Crystal	Space group	System	Functional	Remark	Result	experimental value
trigonal TiNb7Al4C4	P3m1	molybdenum replacing niobium (site 3 of 7), 3.57% Mo	DFT-PBEsol	-	density of states within about 0.4 eV of the Fermi energy 0.368 states/eV per atom	-
rhombohedral Sb10Se3	R-3m	-	MS1	-	density of states within about 0.4 eV of the Fermi energy 0.161 states/eV per atom	-
Ru4Zn2GaGe	P4/mmm	Al substituting for Ge, 1 in 4	DFT-HSE06	-	density of states within about 0.4 eV of the Fermi energy 0.854 states/eV per atom	-
monoclinic TiSnTaS6	Cm	neutral tin self-interstitial, 27-atom cell	HSE06+D3(BJ)	-	density of states within about 0.4 eV of the Fermi energy 0.319 states/eV per atom	-
GeSiC	P1	neutral H interstitial, 48-atom cell	DFT-PBEsol	-	density of states within about 0.4 eV of the Fermi energy 0.135 states/eV per atom	-
Hf2WSi3C6	P3m1	neutral C-on-Si antisite (site 1 of 3), 36-atom cell	DFT-HSE06	-	density of states within about 0.4 eV of the Fermi energy 0.133 states/eV per atom	-
trigonal Ba7Al13	P-3m1	lanthanum replacing barium (site 2 of 4), 1 in 14	DFT-r2SCAN	-	density of states within about 0.4 eV of the Fermi energy 0.442 states/eV per atom	-
monoclinic Ti4CuBi2	C2/c	-	r²SCAN+rVV10	-	density of states within about 0.4 eV of the Fermi energy 1.139 states/eV per atom	-
CoAl3	P63/mmc	neutral Co vacancy, 32-atom cell	DFT-r2SCAN	-	density of states within about 0.4 eV of the Fermi energy 0.241 states/eV per atom	-
hexagonal MnAl2Si	P63/mmc	tin replacing aluminum, 1 in 16	DFT-PBEsol	-	density of states within about 0.4 eV of the Fermi energy 0.423 states/eV per atom	-
BaCoO3	R-3m	-	vdW-DF2	-	density of states within about 0.4 eV of the Fermi energy 0.562 states/eV per atom; spin polarization near the Fermi level -71.34 %; largest on-site spin moment 0.767 μB	BaCoO3 (hexagonal, chains of face-sharing CoO6 octahedra, P63/mmc): ordered moment 0.53 μB (for Co, neutron powder diffraction)
Mn2Fe5Ni3	P2/m	neutral Ni-on-Mn antisite, 40-atom cell	DFT-PBEsol	doubtful	density of states within about 0.4 eV of the Fermi energy 1.062 states/eV per atom; spin polarization near the Fermi level -6.46 %; total spin moment per cell 36.85 μB; largest on-site spin moment 2.490 μB	-